{"formula": "BaPbHgO2Br2", "sg": "Cm", "xc": "MACE-MPA-0+D3(BJ) (machine-learned potential)", "volume [Å³/atom]": 25.2}
{"formula": "Sc5IrIn4", "sg": "P4/mmm", "case": "-1% biaxial strain in the (001) plane", "xc": "MACE-MPA-0 (machine-learned potential)", "energy relative to the unstrained cell [meV/atom]": 0.912, "mean in-plane stress, positive in tension [GPa]": -0.708}
{"formula": "B2 TiRu", "case": "under +2.25% shear between [110] and [001]", "xc": "vdW-DF3-opt2", "computed band gap [eV]": 0.00, "experiment": "unstrained TiRu (B2, Pm-3m): band gap 0 eV (a metal, no gap)"}
{"formula": "BaCrF6", "sg": "Fm-3m", "xc": "SCAN", "density of states within about 0.2 eV of the Fermi level [states/eV per atom]": 1.007, "spin polarisation near the Fermi level [%]": 100, "largest spin moment on one atom [μB]": 1.979}
{"formula": "Pd2CoSn4", "sg": "C2/m", "xc": "WC", "density of states within about 0.2 eV of the Fermi level [states/eV per atom]": 0.486}
{"formula": "ordered Ga0.375Al0.625Sb0.875As0.125", "sg": "R3m", "xc": "MACE-MPA-0 (machine-learned potential)", "formation energy [eV/atom]": -0.19}
{"formula": "MgHg2Hf3Ti3Ag3", "sg": "Cmm2", "case": "+1% strain along the [010] axis, no transverse cell relaxation", "xc": "HSE06 hybrid DFT", "density of states within about 0.4 eV of the Fermi level [states/eV per atom]": 0.356}
{"formula": "V3GaO8", "sg": "Cm", "case": "↑↓↑↓ spin stacking of (010) planes", "xc": "r2SCAN meta-GGA", "density of states within about 0.4 eV of the Fermi level [states/eV per atom]": 0.211, "largest spin moment on one atom [μB]": 0.974, "energy relative to the ferromagnetic start [meV per V atom]": 7.00}
{"formula": "La3Pd4Si4", "sg": "Immm", "xc": "HSE06 hybrid DFT", "volume [Å³/atom]": 20.4}
{"formula": "Li2CeN2", "sg": "P-3m1", "xc": "HSE06 hybrid DFT", "computed band gap [eV]": 2.72}
{"formula": "MoRu5CoAl5", "sg": "I-4m2", "xc": "HSE06 hybrid DFT", "computed band gap [eV]": 0.00}
{"formula": "ReVS2Se2", "sg": "P-6m2", "xc": "r²SCAN+rVV10", "density of states within about 0.2 eV of the Fermi level [states/eV per atom]": 0.610, "spin polarisation near the Fermi level [%]": 2.63, "largest spin moment on one atom [μB]": 0.788}
{"formula": "IrCuZnGa", "sg": "I-4m2", "xc": "RPA@r²SCAN", "formation energy [eV/atom]": -0.28}
{"formula": "UO2Br", "sg": "Cmcm", "xc": "vdW-DF2", "magnetic moment [μB/atom]": 0.25}
{"formula": "C2H9N4O4As", "sg": "Cc", "case": "lattice parameters set to C2H9N4O4P values", "xc": "rVV10", "computed band gap [eV]": 4.47}
{"formula": "V3Cr2C2N3", "sg": "R3m", "xc": "r2SCAN meta-GGA", "formation energy [eV/atom]": -0.75}
{"formula": "Gd2YMn4Sn4", "sg": "Immm", "xc": "MS0", "remark": "not the ground state; doubtful: it includes the strain energy of another functional's geometry", "formation energy [eV/atom]": -0.40}
{"formula": "CoAg3", "sg": "Pm-3m", "xc": "optB88-vdW", "density of states within about 0.2 eV of the Fermi level [states/eV per atom]": 1.411, "largest spin moment on one atom [μB]": 1.620}
{"formula": "NiSnPd3Al", "sg": "P-6m2", "xc": "r2SCAN meta-GGA", "formation energy [eV/atom]": -0.46}
{"formula": "Ca2LuPt7P3", "sg": "I-4m2", "xc": "r2SCAN meta-GGA", "computed band gap [eV]": 0.00}
{"formula": "HfZrVSe6", "sg": "R3", "case": "on the lattice of HfZrVS6", "xc": "vdW-DF-C09", "magnetic moment [μB/atom]": 0.13}
{"formula": "Ba2Ag4InSi3", "sg": "P-4m2", "xc": "r²SCAN+rVV10+SOC", "computed band gap [eV]": 0.00}
{"formula": "zinc-blende CdSe", "case": "biaxially strained by +1.6% in the (110) plane", "xc": "DFT-LDA", "computed smallest direct gap [eV]": 0.150, "experiment": "unstrained CdSe (zincblende, F-43m): band gap 1.7 eV (300 K)"}
{"formula": "MoPd7", "sg": "I4/mmm", "case": "(100) plane strained biaxially by -2.25%, remaining dimensions unchanged", "xc": "r²SCAN+SOC", "density of states within about 0.2 eV of the Fermi level [states/eV per atom]": 0.799}
{"formula": "La4CuO7", "sg": "C2/m", "xc": "vdW-DF3-opt2", "density of states within about 0.4 eV of the Fermi level [states/eV per atom]": 0.063}
{"formula": "Hf2TiIrO8", "sg": "C2/m", "xc": "DFT-LDA", "remark": "doubtful: it includes the strain energy of another functional's geometry", "formation energy [eV/atom]": -3.13}
{"formula": "NaGaCl3Br", "sg": "P1", "xc": "DFT (PBEsol)", "computed smallest direct gap [eV]": 4.136}
{"formula": "Ga6AlNSb6", "sg": "Imm2", "xc": "HISS", "density of states within about 0.4 eV of the Fermi level [states/eV per atom]": 0.031}
{"formula": "TaVGe", "sg": "Imma", "case": "-2.4% uniaxial strain along [100]", "xc": "PBEsol+DMFT", "computed band gap [eV]": 0.00}
{"formula": "SiH4", "sg": "I-43m", "xc": "optPBE-vdW", "volume [Å³/atom]": 14.1}
{"formula": "TaTi2Si2C5", "sg": "P3m1", "xc": "AM05", "volume [Å³/atom]": 12.0}
{"formula": "paraelectric BaAl2O4", "case": "ε_[0001] = +1.2%, uniaxial", "xc": "rigid-ion Morse (force field)", "volume [Å³/atom]": 14.9, "experiment": "unstrained BaAl2O4 (P6322): volume 14.88 Å³/atom (diffraction)"}